Computed values

When PtS (space group P42/m) is calculated with HSE, the calculated smallest direct band-gap energy Eg,dir is 1.36 eV and the calculated band gap with SOC is 1.19 eV. Measurements on PtS (P42/mmc) find a band gap of 0.64 eV (thermal gap) and an optical gap of 1.4 eV (at an unstated temperature, by diffuse reflectance).